DFT results

At the HSE06 level, SnPtS₂Se₂ in No. 44 shows a conduction-band effective mass of 0.40 m₀.
At the HSE06 level, ScZrAl in No. 107 shows an elastic tensor component C13 of 80.54 GPa, an elastic tensor component C33 of 103.8 GPa, an elastic tensor component C44 of 101.1 GPa, a polycrystalline Poisson's ratio ν (Hill average) of 0.273, a longitudinal acoustic velocity (polycrystalline average) of 5.912 km s⁻¹ and a transverse elastic wave velocity in the polycrystal of 3.303 km s⁻¹.
According to GGA-PBEsol, Ti₃Pt₄ in No. 139 (-1.6% [100] uniaxial strain) has a D(E) averaged from about 0.2 eV below to about 0.2 eV above EF of 0.804 states/eV per atom, a strain energy of 0.655 meV atom⁻¹ and a σ_uniaxial (tensile > 0) of -0.771 GPa.
At the LAK level, Ta₂CrCo in No. 225 (with the lattice vectors of Ta₂CrRu) shows a magnetic moment per atom of 0.27 μ_B/atom.
According to PET-MAD-S 1.6 (machine-learned potential), Cs₃AuI₂ in No. 139 (with the lattice vectors of Rb₃AuI₂) (remark: without LO-TO splitting) has a highest Γ-point phonon frequency of 98 cm⁻¹.
At the LDA level, In2AlP3 in P-3m1 shows a D(E) averaged from about 0.2 eV below to about 0.2 eV above EF of 0.498 states/eV per atom.
At the PBEsol on HSE06 bands with spin–orbit coupling level, MgCdSe2 in P-4m2 (-1.2% biaxial strain in the (001) plane) shows a spherically averaged electron mobility μn (300 K) of 385.1 cm2/V·s, an average in-plane electron mobility at 300 K (strain plane) of 389.1 cm2/V·s, a μn (300 K, normal to strain plane) of 377.2 cm2/V·s, a Tr(μh)/3 at T = 300 K of 33.80 cm2/V·s, a mean μp within the strained plane at T = 300 K of 37.82 cm2/V·s and a μp normal to the strained plane at 300 K of 25.76 cm2/V·s.
According to optB88-vdW, Ca₂Au in No. 139 has a lowest optical phonon frequency at Γ (imaginary shown as negative) of 118.1 cm⁻¹.
According to GGA-PBEsol, ZnSnF6 in P312 has a volume of 12.8 A^3/atom. In the lab, ZnSnF6 (R-3) shows a volume of 13.55 Å³/atom (diffraction).
At the GGA-PBEsol level, LaRuGa₅ in No. 123 shows a lowest optical phonon frequency at Γ (imaginary shown as negative) of 70.75 cm⁻¹, a phonon-induced electrical resistivity parallel to the basal plane at 300 K of 20.78 uOhm cm, a c-axis ρe-ph at 300 K of 23.58 uOhm cm, an electron-phonon mass enhancement parameter λ of 0.432 and an average distance an electron travels between collisions at 300 K of 7.199 nm.
At the GGA-PBEsol level, ordered Sc₀.₂₅In₀.₅Al₀.₂₅N in No. 65 (remark: doubtful) shows a static εr of 82.4.
According to HSE06, Ti2W4CN5 in P3m1 has a volume of 9.9 A^3/atom.
At the PET-OMAD-S (machine-learned potential) level, Cu2CdSnS2Se2 in C2 (+0.75% biaxial strain in the (001) plane) shows a volume of 22.4 A^3/atom.
According to GGA-PBEsol, MgTi₂C in No. 194 has a volume of 15.2 A^3/atom.
According to r2SCAN+D3(BJ), Ba₂Bi₃ in No. 71 (under biaxial strain of -2% in the (001) plane) has a D(E) averaged from about 0.2 eV below to about 0.2 eV above EF of 0.384 states/eV per atom, a strain energy of 8.796 meV atom⁻¹ and an avg. in-plane stress (+ = tension) of -1.891 GPa.
At the vdW-DF3-opt2 level, SiBiSe₃ in No. 162 (remark: doubtful: it includes the strain energy of another functional's geometry) shows an enthalpy of formation of -0.39 eV atom⁻¹.
According to LDA, YAuSe₂ in No. 166 (remark: without LO-TO splitting) has a highest Γ-point phonon frequency of 275 cm⁻¹.
At the optB86b-vdW level, TiV2C2 in R-3m shows a D(E) averaged from about 0.2 eV below to about 0.2 eV above EF of 0.367 states/eV per atom.
At the GGA-PBEsol level, Sr₂Ta₂O₇ in No. 63 (shear strain of +2.25% between the [100] and [001] directions) (remark: without LO-TO splitting) shows a highest Γ-point phonon frequency of 865 cm⁻¹.
At the OFR2 level, WZnAl₂ in No. 139 shows a computed band gap of 0.00 eV.
According to r2SCAN+SOC, BaAgAuSe2 in Cmme has a harmonic mean of the directional hole effective masses of 0.352 m₀.
At the r²SCAN level, Ga₃AlNAs₃ in No. 6 (biaxially strained by +1% in the (001) plane, cell otherwise fixed) shows an average nearest-neighbor distance ⟨dNN⟩ of 2.218 Å, a shortest bond length from As to its first coordination sphere of 2.371 Å and a maximum distance from As to its first-shell neighbors of 2.569 Å.
According to r²SCAN, CdZnO2 in P3m1 has a volume of 13.9 A^3/atom.
According to SCAN, Ta₃TiC₂Sn₂ in No. 156 (remark: doubtful: it includes the strain energy of another functional's geometry) has an enthalpy of formation of -0.48 eV atom⁻¹.
According to HSE06, HfNbTi₂C₄ in No. 25 has a volume of 10.9 A^3/atom.
At the HSE12s level, In2B3AsBi4 in R3m shows a D(E) averaged from about 0.2 eV below to about 0.2 eV above EF of 0.319 states/eV per atom.
At the r²SCAN level, LiF₂ in No. 2 shows a computed lowest direct band-gap energy E_dir of 3.334 eV.
According to PET-OMat-S (machine-learned potential), CdInPd₃Si in No. 160 has a volume of 17.1 A^3/atom.
At the GGA-PBEsol level, Sc₂ZrN₃ in No. 71 shows a volume of 11.3 A^3/atom.
At the GGA-PBEsol level, BeCdSe₂ in No. 115 shows a Tr(κL)/3 at 300 K of 10.49 W/m·K, a κL perpendicular to c at 300 K of 11.74 W/m·K, a phonon thermal conductivity along the c-axis at 300 K of 7.989 W/m·K and an average lattice thermal conductivity of the isotopically pure crystal at 300 K of 11.06 W/m·K.
According to HSE06, Lu₂RuNi₃ in No. 166 has a lowest optical phonon frequency at Γ (imaginary shown as negative) of 94.12 cm⁻¹.
According to AM05, Ga₂AlPSb₂ in No. 44 has a computed lowest direct band-gap energy E_dir of 0.689 eV.